Computed values

wurtzite ZnS, (11-20) facet, 7.6 Å thick film; GGA-PBEsol; ionization potential (IP) 6.20 eV [measured: ZnS (phase not stated): ionisation energy = 7.5 eV (photothreshold)]
HfS2 [P6_3mc, No. 186], nanosheet, 1L nanosheet; GGA-PBE; ionization potential (IP) 6.54 eV
ZrTiS4 [P2_1/m, No. 11], (010) facet, 3.7 Å thick film; GGA-PBEsol; ionization potential (IP) 6.16 eV
MnBiSbTe4 [R3m, No. 160], nanosheet, 2-layer slab; PBE+D3(BJ); ionization potential (IP) 4.38 eV
wurtzite HgTe [P6_3mc, No. 186], (10-10) facet, 16.0 Å thick film; r2SCAN+D4; ionization potential (IP) 5.00 eV [measured: HgTe (F-43m): ionisation energy = 5.5 eV (photoelectric threshold)]
AsPTe3 [C2/m, No. 12], nanosheet, 2-layer slab; PBE+D3(BJ); ionization potential (IP) 4.42 eV
Si5C3Ge2 [C2, No. 5], (100) facet, 11.4 Å thick film; GGA-PBEsol; ionization potential (IP) 4.58 eV
MgO [Fm-3m], (110) surface, 4.5 Å film; PBE0@PBE; ionization potential (IP) 6.13 eV [measured: MgO (Fm-3m): ionisation energy = 6.7 eV (MIES)]
Ge4SSeTe2 [Pm, No. 6], nanosheet, 1L nanosheet; r²SCAN; ionization potential (IP) 4.32 eV
MgZnO2 [R-3m, No. 166], (11-20) facet, 7.6 Å thick film; LDA; ionization potential (IP) 5.05 eV
LiGaO2 [I4_1/amd, No. 141], (001) facet, 6.4 Å thick film; LDA; ionization potential (IP) 5.95 eV
HfSnO4 [P-42_1m, No. 113], (100) facet, 7.3 Å thick film; HSE06@PBE; ionization potential (IP) 9.01 eV
rock-salt CsF, (110) facet, 10.5 Å thick film; GGA-PBEsol; ionization potential (IP) 5.19 eV
HfZrO4 [I41/a], (110) surface, 5.4 Å film; GGA-PBE; ionization potential (IP) 5.31 eV
MgZnF4, slab model of the (100) surface, thickness ≈ 13 Å, indexed as {110} in the underlying tetragonal cell; PBE+U; ionization potential (IP) 9.02 eV
ZnSeO4 [P2/c, No. 13], (001) facet, 7.2 Å thick film; HSE06@PBE (remark: doubtful: the cells may differ in a second way, such as a distortion that only some of them made, so their differences needn't come from the stated change); ionization potential (IP) 9.48 eV
Ge2N2O [Cmc2_1, No. 36], (010) facet, 11.7 Å thick film; GGA-PBE; ionization potential (IP) 6.62 eV
MnTiI6 [R3, No. 146], nanosheet, 1L nanosheet; rev-vdW-DF2; ionization potential (IP) 5.66 eV
half-Heusler ZrCoBi, (110) facet, 11.0 Å thick film; r²SCAN; ionization potential (IP) 4.04 eV
AlB2N3, nanosheet; PBE+D4; ionization potential (IP) 5.41 eV
InTe [C2/m, No. 12], (110) facet, 8.3 Å thick film; PW91; ionization potential (IP) 4.81 eV
baddeleyite-type TiO2, (001) facet, 7.5 Å thick film; HSE06+D3(BJ)-ATM; ionization potential (IP) 8.73 eV [measured: TiO2 (P42/mnm): ionisation energy = 7.57 eV (single crystal, (001) face, UPS work function plus XPS valence-band edge)]
Bi2O2Se [I4/mmm, No. 139], (101) facet, 11.1 Å thick film; PBE+D4; ionization potential (IP) 4.54 eV [measured: Bi2O2Se (I4/mmm): ionisation energy = 5.1 eV (n-type, valence band level)]
ZrTiSeS5 [Pm, No. 6], nanosheet, 2-layer slab; PBE+D3(BJ) (remark: doubtful); ionization potential (IP) 5.74 eV